Computed values

tetragonal Ag2TmB2C in #139; SevenNet-l3i5 (machine-learned potential) (remark: without LO-TO splitting); highest-frequency Γ mode without LO–TO splitting 1631 cm^-1
cubic MoLiCsO4; AM05 (remark: without LO-TO splitting); highest-frequency Γ mode without LO–TO splitting 953 cm^-1; vs observed: highest zone-centre phonon 925 cm⁻¹ (single crystal, stimulated Raman scattering)